First-principles data

| compound | symmetry | case | functional | volume per atom [Å³ per atom] | experiment |
|---|---|---|---|---|---|
| rock-salt GaTe | Fm-3m | at 4 GPa | optB88-vdW | 24.3 | GaTe (C2/m) at ambient pressure: volume 29.94 Å³/atom (diffraction) |